DFT results

[r2SCAN] Ni2CuTi5 (P4_2/mmc): average DOS within approximately ±0.4 eV of the Fermi level = 1.464 states/eV per atom, ΔE vs. I4/mmm order = -2.759 meV per atom
[PBEsol+DMFT] Al5CuCo4 (P4/mmm): largest paramagnetic-state d-shell local moment at long times = 0.163 μ_B, largest instantaneous d-shell moment m_inst = 1.317 μ_B, quasi-particle mass in units of the bare band mass = 1.351
[PBEsol] MnFe2Pt2Pd5 (P4mm), -2.4% biaxial strain in the (001) plane: mean atomic volume = 13.8 Å³ per atom
[rVV10] C4H5F3O3 (P-1) (remark: doubtful: two programs disagree under rVV10): mean atomic volume = 9.6 Å³ per atom [experiment: volume = 9.98 Å³/atom (100 K, diffraction)]
[LDA] TiMo2Se6 (P-31m), using the Zr2TiSe6 cell parameters: net spin moment = 0.05 Bohr magnetons per atom
[PBEsol] WAs (Cmcm): average DOS within approximately ±0.4 eV of the Fermi level = 0.565 states/eV per atom, shear modulus (VRH average) = 85.12 GPa, E_VRH = 225.9 GPa, Poisson's ratio (Voigt–Reuss–Hill average) = 0.327, v_L (polycrystal) = 4.902 km s⁻¹, polycrystalline transverse sound velocity = 2.486 km s⁻¹
[PBEsol] Al4SbSe3 (I4/mmm) (remark: without LO-TO splitting): maximum zone-center phonon frequency (no LO-TO splitting) = 291 cm^-1
[PBEsol] MgSb2O6 (magnesium antimonate) (P-42_1m) (remark: doubtful: two programs disagree under PBEsol): calculated electronic band gap = 0.08 eV [experiment: MgSb2O6 (P42/mnm): band gap = 4.05 eV (powder, UV-vis diffuse reflectance)]
[r2SCAN-L] Mg3TiRh4 (P4/mmm), +3.6% uniaxial strain along [001], other dimensions held: average DOS within approximately ±0.2 eV of the Fermi level = 0.406 states/eV per atom, σ (uniaxial, tension positive) = 6.359 GPa
[HSE06] Y2C3N6 (R-3c), +1.2% biaxial strain in the (0001) plane: calculated electronic band gap = 5.26 eV
[r2SCAN] ordered Hf0.25Zr0.25Ti0.5Si2 (Pm), +0.8% (100) biaxial strain: average DOS within approximately ±0.4 eV of the Fermi level = 0.265 states/eV per atom, energy relative to the unstrained structure = 1.520 meV per atom, average of the two in-plane principal stresses (tension taken as positive) = 2.092 GPa
[PET-OMat-S (machine-learned potential)] Al4Pd5La (P4/mmm): mean atomic volume = 16.3 Å³ per atom
[PET-OMat-S (machine-learned potential)] Zn4AgLi3Pd4Ba4 (R3m): C44 = 8.80 GPa, Poisson's ratio (Voigt–Reuss–Hill average) = 0.338, v_L (polycrystal) = 3.069 km s⁻¹, polycrystalline transverse sound velocity = 1.520 km s⁻¹, θ_D from the mean sound velocity = 173.1 K
[HSE06] NiRuIrSi3 (Pm): formation energy per atom = -0.61 eV per atom
[PET-OMAD-S (machine-learned potential)] PtV3B4 (Pmmm) (remark: without LO-TO splitting): maximum zone-center phonon frequency (no LO-TO splitting) = 893 cm^-1
[PBEsol] AlFeGe (P4/nmm): bulk modulus K = 143 GPa
[r2SCAN] V3CrP4 (Pm), +2% (001) biaxial strain: mean atomic volume = 13.3 Å³ per atom
[HSE06] MgTa2O6 (P42/mnm): calculated min. direct gap = 4.495 eV, reciprocal of the direction-averaged inverse hole effective mass = 1.903 m_0 [experiment: band gap = 4.28 eV (absorption edge in optical transmission)]
[PET-MAD-S 1.6 (machine-learned potential)] Bi2In2Cs2S (I4/mmm): C44 = 0.70 GPa, Poisson's ratio (Voigt–Reuss–Hill average) = 0.329
[optB86b-vdW] UAsTe (P4/nmm): mean atomic volume = 24.8 Å³ per atom [experiment: volume = 25.36 Å³/atom (diffraction)]
[PBEsol] NbKSe3 (Pm-3m): mean atomic volume = 25.8 Å³ per atom
[PBEsol] LaFe2O (Imma): density = 7.532 g/cm³, average nearest-neighbor distance ⟨d_NN⟩ = 2.023 Å, a-axis length = 5.016 Å, unit-cell parameter b = 6.970 Å, c lattice constant = 6.724 Å, La-site bond length averaged over the 20 nearest neighbours = 3.279 Å
[PET-OMat-S (machine-learned potential)] AlFe8 (I4/mmm) (remark: without LO-TO splitting): maximum zone-center phonon frequency (no LO-TO splitting) = 330 cm^-1
[HISS] Ru2GdSi2 (I4/mmm): mean atomic volume = 16.5 Å³ per atom
[N12] NdSb2O4Cl (P4/mmm): largest single-site spin moment (m_max) = 2.887 μ_B
[SevenNet-0 (machine-learned potential)] ScLu3O6 (R-3): frequency of the lowest Γ-point optical mode (negative values denote imaginary frequencies) = 81.61 cm^-1
[PBEsol] Ru4FeZr (F-43m), using the ZrFeCo4 cell parameters: net spin moment = 0.53 Bohr magnetons per atom
[r2SCANh] SnZnNa2S4 (I-42m): reflectance at 589 nm = 14.00 %, refractive index at 589 nm = 2.196, optical constant k at λ = 589 nm = 0.000, refractive index at 193 nm = 2.439, optical constant k at λ = 193 nm = 1.286
[B3LYP] TlLaSeTe (P-6m2), using the YTlSeTe cell parameters: calculated min. direct gap = 3.132 eV
[PBEsol] VBPO (P4/nmm): reflectance at 589 nm = 46.82 %, refractive index at 589 nm = 2.991, optical constant k at λ = 589 nm = 2.563, refractive index at 193 nm = 1.597, optical constant k at λ = 193 nm = 2.048
[PET-MAD-S 1.6 (machine-learned potential)] AuNaC2 (P4/mmm), +2% (001) biaxial strain, out-of-plane dimension fixed: energy relative to the unstrained structure = 2.866 meV per atom, average of the two in-plane principal stresses (tension taken as positive) = 1.245 GPa
[TPSS] WCu2MgN4 (I-42m), uniaxially strained by +3% along [100]: average DOS within approximately ±0.2 eV of the Fermi level = 0.678 states/eV per atom